Crystal & Symmetry & System & Functional & Volume [Å³/atom] & experimental value \\
\hline
nickel (Ni) & - & AFM stacking of FM (001) layers & RPBE & 11.2 & Ni (Fm-3m): volume 10.94 Å³/atom (293 K, diffraction) \\
Sn4Ge9Si3 & P3m1 & - & PW91 & 26.3 & - \\
NaMo6Se8 & R-3 & at 4 GPa & PBEsol & 19.0 & NaMo6Se8 (R-3) at ambient pressure: volume 20.66 Å³/atom (300 K, diffraction) \\
ZrMoSi4 & P2 & ε_[001] = -1.6%, uniaxial & PBE & 14.9 & - \\
TaVW2S8 & Pmm2 & - & PBE+D3(BJ) & 17.6 & - \\
Hf2Ti2AlN3 & P63/mmc & -1% biaxial strain parallel to (0001) & r²SCAN & 12.3 & - \\
rhombohedral lithium metaniobate & R3c & relaxed from the Cc phase & SevenNet-l3i5+D3(BJ) (machine-learned potential) & 10.8 & volume 10.62 Å³/atom (300 K, diffraction) \\
Fe2Al5Si5 & Cmcm & - & PBE & 14.8 & - \\